DFT results

formula; symmetry; method; result; measured
Rb₂NaZn₂H₅C₄O₁₄; P2₁/c, #14; r²SCAN+rVV10; ΔEf -1.59 eV per atom; -
Rb₃Mn₂I₈; R3̄m, #166; r²SCAN+U+rVV10; D(EF) with spin-orbit interaction 0.41 per eV per atom; -
MgCoSnF₆; P312, #149; r²SCAN+U; "average volume of magnesium atoms by Bader partitioning 4.5 Å3; average volume of cobalt atoms by Bader partitioning 9.3 Å3; average volume of tin atoms by Bader partitioning 20.0 Å3; average volume of fluorine atoms by Bader partitioning 15.2 Å3"; -
CsRb2Tl3Cl6; C2/m; r²SCAN+rVV10; "mean atoms-in-molecules (AIM) charge on Cs 0.85 e; mean atoms-in-molecules (AIM) charge on Rb 0.85 e; mean atoms-in-molecules (AIM) charge on Tl 0.73 e; mean atoms-in-molecules (AIM) charge on Cl -0.79 e"; -
Rb2TlInCl4; P2/m; r²SCAN + spin-orbit coupling; "energy separation of the spin-split valence bands 0.00 meV; valence-band spin-splitting constant 0.00 eV Å; conduction-band spin splitting 0.00 meV; coefficient α of the linear-in-k spin splitting in the conduction band 0.00 eV Å"; -
La₄Cu₃Sb₈; I4̄2m, #121; r²SCAN+rVV10; "wavelength of the dip in reflectivity 660 nm; reflectivity at the dip 41 %"; -
PdRhO3; Cmmm; r2SCAN meta-GGA; "electron occupation of the 4d subshell per palladium atom 8.4; EF-referenced center of mass of the occupied Pd 4d partial DOS -2.70 eV; electron occupation of the 4d subshell per rhodium atom 7.1; EF-referenced center of mass of the occupied Rh 4d partial DOS -3.03 eV; electron occupation of the 2p subshell per oxygen atom 4.8; EF-referenced center of mass of the occupied O 2p partial DOS -4.74 eV"; -
beta-gallium oxide hydroxide; Pmn2₁, #31; r2SCAN meta-GGA; mean atomic volume 7.9 Å3/atom; GaO(OH) (Pnma): volume = 8.22 Å³/atom (293 K, diffraction)
LaMn₂CmO₆; Pmc2₁, #26; r²SCAN+U; "Mn–O nearest-neighbor distance 1.91 angstrom; minimum Cm–O interatomic distance 2.35 angstrom; La–O nearest-neighbor distance 2.40 angstrom"; -
Nb₁₄WGe; Cmmm, #65; r2SCAN meta-GGA; density of states at the Fermi level 1.01 per eV per atom; -
NbNi₁₄Cu; P4/mmm, #123; r2SCAN meta-GGA; "mean atoms-in-molecules (AIM) charge on Nb 1.22 e; mean atoms-in-molecules (AIM) charge on Ni -0.09 e; mean atoms-in-molecules (AIM) charge on Cu 0.09 e"; -
Ag₃TaSe₃S; R3m, #160; r²SCAN + spin-orbit coupling; "energy separation of the spin-split valence bands 0.00 meV; valence-band spin-splitting constant 0.13 eV Å; conduction-band spin splitting 15 meV; coefficient α of the linear-in-k spin splitting in the conduction band 0.24 eV Å"; -